{"formula": "orthorhombic titanium vanadium molybdenum nitride (Ti4V3MoN4)", "sg": "Pmm2", "xc": "GGA-PBEsol", "lattice constant a [Å]": 3.928, "lattice constant b [Å]": 4.192, "lattice constant c [Å]": 8.523}
{"formula": "rhombohedral cesium germanium tribromide", "sg": "R3m", "xc": "GGA-PBEsol", "lattice constant a [Å]": 7.754, "lattice constant c [Å]": 9.598, "expt.": "a = 7.899, c = 9.998 Å (powder X-ray diffraction)"}
{"formula": "trigonal B3N2P", "sg": "P3m1", "case": "O at the N position (ON) (site 1 of 2), 12.5% O substitution", "xc": "GGA-PBEsol", "lattice constant a [Å]": 2.786, "lattice constant c [Å]": 7.013, "mean distance from the doped site to its 4 nearest neighbours [Å]": 1.950, "change in volume per atom [%]": 2.730}
{"formula": "cubic cesium fluorosilicate", "sg": "Fm-3m", "case": "Ge at the Si position (GeSi), 1 of 4 replaced", "xc": "r²SCAN", "lattice constant a [Å]": 8.909, "mean distance from the doped site to its 6 nearest neighbours [Å]": 1.807, "change in volume per atom [%]": 0.799}
{"formula": "BiSb3Te6", "case": "2D sheet", "xc": "GGA-PBEsol", "lattice constant a [Å]": 4.261, "lattice constant b [Å]": 7.392, "height between the outermost atoms [Å]": 7.409}
{"formula": "layered TiLiO2", "case": "Zn at the Li position (ZnLi), 1 of 7 replaced", "xc": "GGA-PBEsol", "lattice constant a [Å]": 2.883, "lattice constant c [Å]": 14.95, "mean distance from the doped site to its 6 nearest neighbours [Å]": 2.095, "change in volume per atom [%]": 1.276}
{"formula": "monoclinic Ge2BiSb3Te8", "sg": "Cm", "xc": "GGA-PBEsol", "lattice constant a [Å]": 13.39, "lattice constant b [Å]": 6.021, "lattice constant c [Å]": 12.21, "density [g/cm³]": 6.471, "mean distance to the nearest neighbour [Å]": 2.828, "β of the conventional cell [°]": 114.8}
{"formula": "cubic ordered AlSb0.75P0.25", "sg": "P-43m", "xc": "GGA-PBEsol", "lattice constant a [Å]": 5.989}
{"formula": "orthorhombic aluminium oxychloride", "sg": "Pmmn", "xc": "PBE+D3(BJ)", "lattice constant a [Å]": 3.149, "lattice constant b [Å]": 3.635, "lattice constant c [Å]": 7.825, "density [g/cm³]": 2.908, "mean distance to the nearest neighbour [Å]": 2.013, "mean spacing of the layers [Å]": 7.825, "expt.": "a = 3.61, b = 3.62, c = 7.67 Å (diffraction, on the paper's own axes), density = 2.6 g/cm³ (powder, X-ray density, X-ray diffraction)"}
{"formula": "wurtzite AlN", "sg": "P63mc", "xc": "GGA-PBE", "lattice constant a [Å]": 3.130, "lattice constant c [Å]": 5.018, "expt.": "a = 3.111, c = 4.978 Å"}
{"formula": "GaSbP2", "sg": "Ima2", "xc": "GGA-PBEsol", "lattice constant a [Å]": 7.697, "lattice constant b [Å]": 9.599, "lattice constant c [Å]": 9.469, "density [g/cm³]": 4.812, "mean distance to the nearest neighbour [Å]": 2.433, "shortest distance between two atoms [Å]": 2.379}
{"formula": "rhombohedral perovskite lanthanum gallate", "case": "Si at the Ga position (SiGa), 1 of 6 replaced", "xc": "GGA-PBE", "lattice constant a [Å]": 5.577, "lattice constant c [Å]": 13.59, "mean distance from the doped site to its 6 nearest neighbours [Å]": 1.845, "change in volume per atom [%]": -0.038}